| compound | space group | case | method | remark | result | lab value |
|---|---|---|---|---|---|---|
| intermetallic Co$_5$AlCu | I4mm | +1.6% biaxial strain parallel to (001) | DFT-PBEsol | - | a-axis length 2.597 Å; c-axis lattice parameter 22.64 Å; crystallographic density D$_x$ 8.374 g/cm3; nearest-neighbor distance averaged over all atoms 2.417 Å; shortest Al–neighbor distance in the first coordination shell 2.440 Å; distance from aluminum to the furthest atom in its first coordination sphere 2.597 Å | - |
| Mn7Pd9 | I4/mmm | at 3 GPa | DFT-PBEsol | not the ground state | mean density of states in a window of roughly ±0.4 eV centred on E$_F$ 0.501 states/eV per atom; spin polarization near the Fermi level -18.29 %; largest atomic spin magnetic moment 3.868 Bohr magnetons | - |
| Sc2TaPO8 | Cmmm | at 6 GPa | hybrid DFT (HSE06) | - | a-axis length 6.382 Å; cell parameter along the b axis 6.559 Å; c-axis lattice parameter 5.923 Å; crystallographic density D$_x$ 5.757 g/cm3; nearest-neighbor distance averaged over all atoms 1.814 Å; average nearest-neighbor distance at the 6-coordinate Sc site 2.069 Å | - |
| MoS$_3$ (molybdenum sulfide) | Pnma | - | hybrid DFT (HSE06) | - | calculated minimum direct energy gap 1.905 eV | - |
| Se$_2$S | P2$_1$ | - | GLLB-SC | - | calculated minimum direct energy gap 2.386 eV | - |
| Sr$_2$Au$_3$AlGe$_4$ (strontium gold aluminum germanide) | P$\bar{4}$m2 | - | DFT (r2SCAN) | - | a-axis length 4.363 Å; c-axis lattice parameter 11.14 Å; crystallographic density D$_x$ 8.485 g/cm3; nearest-neighbor distance averaged over all atoms 2.746 Å; shortest Al–neighbor distance in the first coordination shell 2.657 Å; distance from aluminum to the furthest atom in its first coordination sphere 2.657 Å | - |
| TlSe-type InGaTe$_2$ | - | ε = +3% along [100], all other strain components zero | TM | - | calculated energy gap 0.00 eV | - |
| intermetallic NbPt$_5$Zn$_2$ | I4/mmm | - | PET-OMAD-S (machine-learned potential) | - | atomic volume 14.7 Å3/atom | - |
| PbGe$_2$Si$_5$ | Pmm2 | - | GFN1-xTB (tight binding) | - | bulk modulus K 68 GPa | - |
| Cr$_2$TiW$_2$N$_5$ (chromium titanium tungsten nitride) | P$\bar{6}$m2 | P$\bar{6}$m2 configuration, 0% heteroatomic pairs | DFT-PBEsol | - | formation energy from the elements -0.78 eV atom⁻¹ | - |
| Sc$_3$InGaN$_5$ (scandium indium gallium nitride) | Imm2 | -4.5% biaxial strain parallel to (001) | DFT-PBEsol | - | m$_e$* 0.27 m0 | - |
| Mn2Fe3Co5 | P4/mmm | - | DFT-PBEsol | - | lowest zone-center optical phonon frequency (negative if imaginary) 78.56 cm^-1 | - |
| intermetallic Ag$_6$Cu$_3$AlIn$_2$ | C2/m | - | DFT-PBEsol | - | a-axis length 9.865 Å; cell parameter along the b axis 5.629 Å; c-axis lattice parameter 6.884 Å; crystallographic density D$_x$ 9.509 g/cm3; nearest-neighbor distance averaged over all atoms 2.748 Å; angle β between the conventional lattice vectors a and c 90.85 ° | - |
| YAlCu2O2Se2 | P4mm | on the lattice of YScCu2O2Se2 | SCAN+rVV10 | - | mean density of states in a window of roughly ±0.2 eV centred on E$_F$ 0.050 states/eV per atom | - |
| C$_{16}$H$_{10}$ZnN$_4$O$_2$ | P$\bar{1}$ | 4 GPa | rVV10 | - | hole effective mass (harmonic mean over directions) 1.779 m0 | - |
| BaMgAg$_2$V$_2$O$_8$ | P$\bar{3}$ | - | DFT (LDA) | - | calculated minimum direct energy gap 2.945 eV | - |
| Cd$_4$GeSiO$_8$ | P2/m | - | PBE0-1/3 | - | calculated minimum direct energy gap 3.926 eV | - |
| C$_8$H$_{26}$Al$_2$N$_4$ | P$\bar{1}$ | (001) in-plane biaxial strain of +2%, no out-of-plane cell relaxation | HSE06+D3 | - | nearest-neighbor distance averaged over all atoms 1.180 Å; shortest C–neighbor distance in the first coordination shell 1.091 Å; distance from carbon to the furthest atom in its first coordination sphere 1.102 Å | - |
| In$_5$Ga$_3$As$_8$ (indium gallium arsenide) | C2/m | - | DFT (r2SCAN) | - | atomic volume 21.4 Å3/atom | - |
| ZnHg$_5$S$_2$Te$_4$ | P3m1 | - | DFT-PBEsol | - | elastic modulus C$_{44}$ 13.10 GPa; Poisson's ratio (Voigt–Reuss–Hill average) 0.354; v$_L$ (polycrystal) 2.986 km/s; transverse elastic wave velocity in the polycrystal 1.420 km/s; Debye temperature Θ$_D$ from the average sound velocity 152.6 K | - |
| Cs$_4$CuHgAs$_2$ (cesium copper mercury arsenide) | C2/m | - | hybrid DFT (HSE06) | - | calculated energy gap 0.00 eV | - |
| scheelite-type BaWO$_4$ | - | C2/c symmetry prior to optimization | DFT (r2SCAN) | doubtful: a label or description may not fit the structure that was computed | crystallographic density D$_x$ 6.322 g/cm3; nearest-neighbor distance averaged over all atoms 1.952 Å; a-axis length 5.653 Å; c-axis lattice parameter 12.66 Å; smallest separation between any tungsten atom and another atom 1.794 Å | density 6.35 g/cm³ (tetragonal), a = 5.615, c = 12.733 Å (powder, diffraction) |
| Ba2Au3Pb4As | P-4m2 | on the lattice of Ba2Au3Sn4As | DFT (r2SCAN) | - | bulk modulus K 78 GPa | - |
| intermetallic Au$_5$Zn | P$\bar{6}$2m | - | DFT (r2SCAN) | - | atomic volume 17.0 Å3/atom | - |